{"formula": "BaAg2As2", "sg": "I4/mmm, no. 139", "xc": "r²SCAN-L", "atomic volume [Å3/atom]": 23.8, "measured": "volume = 23.02 Å³/atom (295 K, diffraction)"}
{"formula": "RbPtO6Cl", "sg": "P312, no. 149", "xc": "r²SCAN0+SOC", "calculated electronic band gap [eV]": 4.38}
{"formula": "AgAl5", "sg": "P4/mmm, no. 123", "xc": "PBEsol", "atomic volume [Å3/atom]": 16.2}
{"formula": "Ba2RuZnN", "sg": "P4/mmm", "xc": "LDA", "DOS within ~0.2 eV of EF [states/eV per atom]": 0.518}
{"formula": "GeSi5N8", "sg": "F-43m", "case": "at 2 GPa", "xc": "GFN1-xTB (tight binding)", "atomic volume [Å3/atom]": 9.2}
{"formula": "AlNiP", "sg": "P63/mmc, no. 194", "case": "on the lattice of MgNiP", "xc": "LDA", "DOS within ~0.2 eV of EF [states/eV per atom]": 0.522, "maximum spin magnetic moment on a single atom [Bohr magnetons]": 0.000}
{"formula": "LaYSnSe", "sg": "R3m", "xc": "PBEsol", "resistivity ρ at 300 K [μΩ-cm]": 63.0}
{"formula": "LiCNS", "sg": "R3m, no. 160", "xc": "PBEsol", "electron effective mass [m_0]": 1.27}
{"formula": "Ti6Nb4CoPd", "sg": "I4/mmm, no. 139", "xc": "HSE06", "atomic volume [Å3/atom]": 16.3}
{"formula": "MgIn2GeN4", "sg": "I-42m, no. 121", "xc": "PET-OMAD-S (machine-learned potential)", "remark": "without LO-TO splitting", "highest phonon wavenumber at q = 0 (without LO–TO splitting) [cm^-1]": 667}
{"formula": "SrPdF6", "sg": "R-3m", "xc": "HSE06", "calculated lowest direct bandgap [eV]": 4.172}
{"formula": "YPt", "sg": "Cmcm, no. 63", "xc": "r²SCAN", "DOS within ~0.2 eV of EF [states/eV per atom]": 0.675, "mean magnitude of the group velocity on the Fermi surface [10⁵ m/s]": 4.845, "Drude plasma energy ħω_p averaged over directions [eV]": 4.972, "product of resistivity and electron mean free path, averaged over directions [10⁻¹⁶ Ω m²]": 11.73}
{"formula": "FeTeSe", "sg": "Pmn21, no. 31", "xc": "r²SCAN50", "calculated electronic band gap [eV]": 3.70}
{"formula": "gadolinium orthotantalate", "sg": "P2/c, no. 13", "case": "+1% biaxial strain in the (001) plane", "xc": "HSE06", "atomic volume [Å3/atom]": 12.8, "measured": "unstrained GdTaO4 (P2/c): volume = 12.61 Å³/atom (diffraction)"}
{"formula": "wurtzite beryllium monoxide", "sg": "P63mc, no. 186", "xc": "MN12-SX", "calculated lowest direct bandgap [eV]": 9.590, "measured": "band gap = 10.6 eV (wurtzite)"}
{"formula": "ZrTa2TiB4", "sg": "Pmm2", "xc": "TPSS", "DOS within ~0.2 eV of EF [states/eV per atom]": 0.373}
{"formula": "monoclinic aluminum orthoniobate", "sg": "C2/m, no. 12", "xc": "PET-OMAD-S (machine-learned potential)", "atomic volume [Å3/atom]": 11.8}
{"formula": "MgCd2S3", "sg": "P3m1", "case": "-1% biaxial strain in the (0001) plane", "xc": "r²SCAN", "remark": "without LO-TO splitting", "highest phonon wavenumber at q = 0 (without LO–TO splitting) [cm^-1]": 381}
{"formula": "BaTeSe2", "sg": "P4mm", "case": "-1% biaxial strain in the (001) plane", "xc": "WC", "atomic volume [Å3/atom]": 30.4}
{"formula": "AgTlSe2", "sg": "R-3m, no. 166", "case": "-1.2% biaxial strain in the (11-20) plane", "xc": "PBEsol", "(11-20) out-of-plane strain [%]": 1.285}
{"formula": "K2PdSe2", "sg": "Cmc21, no. 36", "case": "on the lattice of K2PdS2", "xc": "HSE06", "calculated lowest direct bandgap [eV]": 2.443}
{"formula": "Mg2Hg2ZnS5", "sg": "R3m", "case": "-2.25% biaxial strain in the (11-20) plane, other dimensions held", "xc": "HSE06", "calculated lowest direct bandgap [eV]": 1.554, "strain energy Es [meV/atom]": 10.85, "mean in-plane normal stress in the tension-positive convention [GPa]": -3.435}
{"formula": "LaNiCuSi", "sg": "P63mc, no. 186", "xc": "PET-OMat-S (machine-learned potential)", "atomic volume [Å3/atom]": 18.2}
{"formula": "TaMo2Pt", "sg": "P42/mmc, no. 131", "xc": "r²SCAN", "DOS within ~0.2 eV of EF [states/eV per atom]": 1.035}
{"formula": "W2Mo4RuRh", "sg": "Pmmm, no. 47", "xc": "PBEsol", "atomic volume [Å3/atom]": 15.1}
{"formula": "Ca2HgNBi", "sg": "P4/mmm, no. 123", "xc": "r²SCAN", "remark": "without LO-TO splitting", "highest phonon wavenumber at q = 0 (without LO–TO splitting) [cm^-1]": 376}
{"formula": "ZrAu", "sg": "P4/nmm, no. 129", "xc": "r²SCAN+SOC", "DOS within ~0.2 eV of EF [states/eV per atom]": 0.512}
{"formula": "Mg2NiO3", "sg": "P-3m1, no. 164", "xc": "PBEsol", "magnetic moment [μB per atom]": 0.33}
{"formula": "Ba2TiSnO6", "sg": "Fm-3m, no. 225", "case": "at 6 GPa", "xc": "BLYP", "calculated electronic band gap [eV]": 2.43}
{"formula": "Ni6InSn5", "sg": "R32", "xc": "PBEsol", "remark": "doubtful", "excess enthalpy over a mechanical mixture of P63/mmc NiSn and P63/mmc NiIn [meV/atom]": -6.734}
{"formula": "Be2SeTe", "sg": "I-42d", "xc": "PBEsol", "minimum optical phonon frequency ω_min at the Γ point (imaginary modes negative) [cm^-1]": 109.8, "direction-averaged optical dielectric constant": 6.953, "n_avg (long-wavelength limit, mean over directions)": 2.637, "birefringence n∥ − n⊥ relative to the optic axis": 0.004}
{"formula": "Ba2Zn2PSbF2", "sg": "P4mm, no. 99", "xc": "r²SCANh", "calculated electronic band gap [eV]": 0.64}